With r2SCAN meta-GGA, we obtain for orthorhombic B2 Fe6 Mn1 (No. 71) a density of 7.32 g/cm³. With r2SCAN meta-GGA, we obtain for Zr5Ti7O24 (P2) a mean Bader charge (Zr) of 2.70 e, a mean Bader charge (Ti) of 2.36 e and a mean Bader charge (O) of -1.25 e. With r²SCAN+rVV10, we obtain for monoclinic F2 I1 Tl3 (No. 11) a mean Bader basin volume (Tl) of 29.2 Å³, a mean Bader basin volume (I) of 46.2 Å³ and a mean Bader basin volume (F) of 14.6 Å³. Calculations on monoclinic C<sub>6</sub>H<sub>8</sub>N<sub>2</sub>O (No. 14) with HSE06 hybrid DFT yield a theoretical band gap of 4.27 eV. Calculations on monoclinic Ni1 Pt3 Y4 (No. 6) with r2SCAN meta-GGA yield a bulk modulus of 102 GPa. With r2SCAN meta-GGA, we obtain for orthorhombic B4 Cr2 W1 (No. 71) a sizes of spin moments (with spin-orbit coupling, Cr) of 1.69 μB. With r²SCAN+rVV10, we obtain for monoclinic Br4 Cl2 K2 Th1 (No. 12) a field gradient Vzz (K) of -1.11 ×10²¹ V/m², a field gradient's asymmetry (K) of 0.19, a quadrupole coupling size (K) of 1.62 MHz, a highest NQR line (K) of 0.814 MHz, a field gradient Vzz (Th) of -13.0 ×10²¹ V/m² and a field gradient's asymmetry (Th) of 0.59. Calculations on orthorhombic In1 Pt2 Sr1 (No. 51) with r2SCAN meta-GGA yield a states at Fermi level with spin-orbit coupling of 0.48 per eV per atom. With r2SCAN meta-GGA, we obtain for SrPdO3 (R-3c) a theoretical band gap of 0.24 eV. With r2SCAN meta-GGA, we obtain for monoclinic Ag1 O3 V1 (No. 11) an electrons per atom (filled shells, Ag 4d) of 9.8, a band centre from the valence band top (filled shells, Ag 4d) of -1.50 eV, an electrons per atom (filled shells, V 3d) of 2.9, a band centre from the valence band top (filled shells, V 3d) of -4.27 eV, an electrons per atom (filled shells, O 2p) of 4.8 and a band centre from the valence band top (filled shells, O 2p) of -3.49 eV. Calculations on monoclinic Zn (No. 12) with r2SCAN meta-GGA yield a shear modulus of 39.9 GPa, a Young's modulus of 102 GPa, a Poisson ratio of 0.28, a density of 7.52 g/cm³, a hydrostatic bulk modulus of 69.7 GPa and a universal anisotropy index of 2.2. Measurements on Zn (P63/mmc) find a shear modulus of 43 GPa (293 K). Measurements on Zn (hcp, P63/mmc) find a Young's modulus of 104.5 GPa and a bulk modulus of 59.8 GPa. Measurements on Zn (hexagonal close-packed, P63/mmc) find a density of 7.14 g/cm³. Measurements on Zn (phase not stated) find a Poisson's ratio of 0.25 (polycrystal, rolled or cast). Calculations on Zr2NbB6 (P6/mmm) with r2SCAN meta-GGA yield a states at the Fermi level of 0.21 per eV per atom. Calculations on TlHgFeF6 (P-31c) with r²SCAN+U yield a field gradient Vzz (Tl) of -1.47 ×10²¹ V/m², a field gradient's asymmetry (Tl) of 0.01, a field gradient Vzz (Fe) of 0.96 ×10²¹ V/m², a field gradient's asymmetry (Fe) of 0.00, a field gradient Vzz (F) of -6.42 ×10²¹ V/m² and a field gradient's asymmetry (F) of 0.77. With r²SCAN+rVV10, we obtain for antiperovskite Sr3SbN (Pm-3m) a formation energy of -1.17 eV/atom. Calculations on monoclinic Ba1 La4 Te5 (No. 12) with r²SCAN+rVV10 yield a colour CIELAB (L*) of 45, a colour CIELAB (a*) of 17, a colour CIELAB (b*) of -1 and a colour CIELAB (C*) of 17. Calculations on rhombohedral Li3 Mg5 Pb1 Sb3 (No. 160) with r²SCAN+rVV10 yield an electron effective mass of 0.30 m_e. Calculations on CmI2Cl (C2/m) with r²SCAN+rVV10 yield a sizes of spin moments (with spin-orbit coupling, Cm) of 6.50 μB. With r²SCAN+rVV10, we obtain for the 121Sb Mössbauer spectrum of orthorhombic Ga1 K2 Li1 Sb2 (No. 72) an isomer shift against InSb (Sb) of 0.78 mm/s, a quadrupole coupling (Sb) of 9.88 mm/s, a field gradient Vzz (Sb) of -22.5 ×10²¹ V/m² and a field gradient's asymmetry (Sb) of 0.15. Calculations on trigonal Mo1 Se2 Te4 W2 (No. 156) with r²SCAN+rVV10 yield an electrons per atom (filled shells, W 5d) of 5.2, a band centre from the valence band top (filled shells, W 5d) of -2.48 eV, an electrons per atom (filled shells, Mo 4d) of 5.2, a band centre from the valence band top (filled shells, Mo 4d) of -3.30 eV, an electrons per atom (filled shells, Te 5s) of 1.8 and a band centre from the valence band top (filled shells, Te 5s) of -11.43 eV. Calculations on trigonal Ba3 In4 Sr2 (No. 164) with r2SCAN meta-GGA (remark: metallic, and in good metals electrons carry most of the heat) yield a bulk over shear modulus of 1.53, a longitudinal sound speed of 2.77 km/s, a transverse sound speed of 1.63 km/s, a mean sound speed of 1.81 km/s, a Debye temperature of 160 K and a minimum lattice thermal conductivity of 0.30 W/(m K). With r2SCAN meta-GGA, we obtain for tetragonal As3 La2 Rh4 Y1 (No. 115) a plasma frequency of 1.92 eV, a rms Fermi velocity of 2.37 ×10⁵ m/s, a resistivity times mean free path of 34.2 ×10⁻¹⁶ Ω m², a lowest plasma frequency of 1.34 eV, a highest plasma frequency of 2.16 eV and a resistivity times mean free path along best axis of 26.5 ×10⁻¹⁶ Ω m². Calculations on SrIrPdGaSn (P4/nmm) with r2SCAN meta-GGA yield a shear modulus of 36.5 GPa, a Young's modulus of 97.1 GPa, a Poisson ratio of 0.33, a density of 9.11 g/cm³, a hydrostatic bulk modulus of 95.5 GPa and a universal anisotropy index of 0.20. Calculations on monoclinic K3 Li1 O6 Pd2 (No. 12) with r²SCAN + spin-orbit coupling yield a valence spin splitting of 0.00 meV, a valence spin splitting coefficient α of 0.00 eV Å, a conduction spin splitting of 0.00 meV and a conduction spin splitting coefficient α of 0.00 eV Å. With r2SCAN meta-GGA, we obtain for tetragonal Cu4 Sc1 Y3 (No. 123) a shear modulus of 38.7 GPa, a Young's modulus of 99.8 GPa, a Poisson ratio of 0.29, a density of 5.94 g/cm³, a hydrostatic bulk modulus of 78.8 GPa and a universal anisotropy index of 0.01. Calculations on triclinic C<sub>14</sub>H<sub>14</sub>MnN<sub>10</sub> (No. 2) with r²SCAN+rVV10 yield a distance to the next valence band of its spin of 0.15 eV. Calculations on orthorhombic Cu2 La1 Sn1 (No. 59) with r2SCAN meta-GGA yield an elastic constant (C11) of 150 GPa, an elastic constant (C12) of 56.7 GPa, an elastic constant (C13) of 60.7 GPa, an elastic constant (C22) of 117 GPa, an elastic constant (C23) of 59.4 GPa and an elastic constant (C33) of 93.3 GPa. With r2SCAN meta-GGA, we obtain for cubic Ni1 Rh2 Te4 (No. 227) an electrons per atom (filled shells, Ni 3d) of 8.9, a band centre from the Fermi level (filled shells, Ni 3d) of -1.82 eV, an electrons per atom (filled shells, Rh 4d) of 8.3, a band centre from the Fermi level (filled shells, Rh 4d) of -2.90 eV, an electrons per atom (filled shells, Te 5s) of 1.8 and a band centre from the Fermi level (filled shells, Te 5s) of -11.99 eV. With r²SCAN+U, we obtain for tetragonal Mg30 Ni1 O32 Sr1 (No. 123) a quadrupole coupling size (Ni) of 6.56 MHz and a highest NQR line (Ni) of 3.28 MHz. Calculations on orthorhombic Ag2 Br2 Cl1 Na1 (No. 36) with r²SCAN+rVV10 yield a quadrupole coupling size (Cl) of 8.81 MHz and a highest NQR line (Cl) of 5.04 MHz. Calculations on monoclinic Sb1 Sn1 Te3 (No. 11) with r²SCAN+rVV10 yield a mean interband ε2 from 800 to 2500 nm of 15. Calculations on MoNi9Al2 (P4/mmm) with r2SCAN meta-GGA yield a volume of 11.2 Å³/atom. Calculations on Cs2KU2Si4O14 (P2/m) with r²SCAN+U yield a volume of 16.6 Å³/atom. In the lab, Cs2KU2Si4O14 (Cmmm) shows a volume of 16.42 Å³/atom (296 K, diffraction).